Simulation summary

| Crystal | Symmetry | System | expt. | Theory | Electron affinity [eV] |
|---|---|---|---|---|---|
| Zn5S3Te2(100) slab | C2 | film 17.8 angstroms in thickness | - | DFT (PBEsol) | 4.31 |
| monoclinic indium(II) selenide | C2/m | free-standing 2D crystal, thickness of 2 layers | InSe (layered, R3m): electron affinity 4.45 eV (few layers) | PBE+D3 | 4.01 |